Calculated properties

Ba1 Ca1 F4 (R-3m), (11-20) slab, 8.3 Å film
functional: DFT-PBEsol
E_vac − E_CBM: 0.83 eV

In1 La2 Ni2 (P4/mbm), (100) slab, 11.3 Å film
functional: DFT-PBEsol
workfunction: 2.73 eV

Hf2 N6 Nb1 Ta3 (P-6m2), Sb-on-Nb substitution (SbNb), 1 in 4
functional: PET-OMat-S (machine-learned potential)
substitutional energy: 5.76 eV

Co1 F2 (P4_2/mnm), (100) slab, 9.2 Å film
functional: PBE+U
net magnetization: 1.00 μ_B/atom

Ge2 Pt1 (Pnnm)
functional: DFT-PBEsol
lattice parameter a: 5.774 Å
cell parameter along the b axis: 6.208 Å
lattice constant c: 2.918 Å
measured: a = 5.779, b = 6.197, c = 2.914 Å (diffraction, on the paper's own axes)

TiAl2 (Cmmm)
functional: MACE-MPA-0 (machine-learned potential)
atomic volume: 15.8 Å³ per atom
measured: volume = 16.09 Å³/atom (diffraction)

Al1 Ga5 N6 (P3m1), P-on-N substitution (PN) (site 2 of 6), 1 in 24
functional: PBE+D3
remark: doubtful: it includes the strain energy of another functional's geometry
substitutional energy: 2.83 eV

C4 Ti3 W1 (C2/m)
functional: revTPSS
computed energy band gap: 0.00 eV

Bi1 Sb1 Se4 Sn1 (R3m)
functional: rev-vdW-DF2
atomic volume: 27.8 Å³ per atom

S1 Se1 Sn1 (Imma), (110) slab, 8.0 Å film
functional: DFT-r2SCAN
specific surface energy: 0.33 J/m^2

In4 S1 Se3 (P3m1), neutral vacancy on the In sublattice (VIn) (site 1 of 4), 32-atom cell
functional: PBE+D3(BJ)
remark: doubtful: the moment doesn't fit the electron count, so bands are partly filled on this k-mesh
net spin magnetic moment per cell: 0.505 μB
largest on-site spin moment: 0.036 μB

ZnSeO3 (Pnma)
functional: PBE+D3
remark: doubtful: it includes the strain energy of another functional's geometry
E_form: -1.09 eV/atom
measured: ZnSeO3 (phase not stated): formation enthalpy = -155.9 kcal/mol, or -1.352 eV/atom (298 K)

In2 P1 Sb1 (P3m1), neutral antisite In on the Sb sublattice (InSb) (site 2 of 2), 32-atom cell
functional: DFT-PBEsol
computed occupied-unoccupied gap: 0.000 eV

ReO3-type AlF3, neutral vacancy on the F sublattice (VF), 32-atom cell
functional: revPBE
largest on-site spin moment: 0.357 μB

Ga4 S1 Se3 (P3m1)
functional: DFT-HSE06
computed max. energy gap near EF: 1.787 eV
computed occupied-unoccupied gap: 1.787 eV

GeAsSe (Pnna), sheet, 3 layers
functional: HSE06+D3(BJ)
computed energy band gap: 2.35 eV

Co2 Fe1 Ni1 (P4/mmm)
functional: PET-OMat-S (machine-learned potential)
polycrystalline transverse sound velocity: 3.070 km s⁻¹
θD from elastic constants: 458.6 K

GaAl2 (I4/mmm), (001) surface, 17.6 Å film
functional: PBE+D2
workfunction: 4.21 eV

rock-salt HfN (Fm-3m), (001) slab, 9.1 Å film
functional: DFT-PBEsol
remark: doubtful: it includes the strain energy of another functional's geometry
specific surface energy: 1.84 J/m^2

Al3 N1 P2 (Pm)
functional: MACE-MPA-0 (machine-learned potential)
E_form: -0.74 eV/atom

Br2 Ca1 Cl2 Sr1 (R3m)
functional: MACE-MPA-0 (machine-learned potential)
E_form: -2.37 eV/atom

NaCl-type HfC
functional: DFT-PBE
atomic volume: 12.6 Å³ per atom

Nb1 Te8 W3 (Pm), In-on-Nb substitution (InNb), 1 in 4
functional: PBE+D3(BJ)
D(E) averaged from about 0.4 eV below to about 0.4 eV above EF: 0.368 states/eV per atom

Pb4 S1 Se2 Te1 (C2/m), (100) slab, 14.2 Å film
functional: DFT-PBEsol
E_vac − E_VBM: 5.31 eV

Lu1 Na1 S1 Se1 (I4_1md), (110) slab, 11.9 Å film
functional: DFT-PBE
specific surface energy: 0.60 J/m^2

Cl1 K1, (110) slab, 6.6 Å film
functional: DFT (LDA)
specific surface energy: 0.40 J/m^2
measured: Cl1 K1 (Fm-3m): surface energy = 0.11 J/m² (298 K)

Bi2 Br1 I5, two-dimensional structure
functional: PET-MAD-S 1.6+D3(BJ) (machine-learned potential)
E_form: -0.76 eV/atom

S4 Ta1 W1 (Pmma), two-dimensional structure, 4 layers
functional: PBE+D3(BJ)
workfunction: 5.86 eV

B4 MgO, (11-20) slab, 5.0 Å film
functional: revPBE+D3(BJ)
E_vac − E_VBM: 5.02 eV
measured: MgO (Fm-3m): ionisation energy = 9.1 eV (UPS)

SnS2, neutral S-on-Sn antisite in a sheet, 36-atom cell
functional: PBEsol+D3(BJ)
E_vac − E_VBM: 6.70 eV

C4 Nb2 Ta1 Ti1 (P2/m)
functional: DFT-r2SCAN
lattice parameter a: 5.438 Å
cell parameter along the b axis: 3.141 Å
lattice constant c: 5.450 Å

C15 CaNi2
functional: DFT-PBEsol
D(E) averaged from about 0.4 eV below to about 0.4 eV above EF: 0.791 states/eV per atom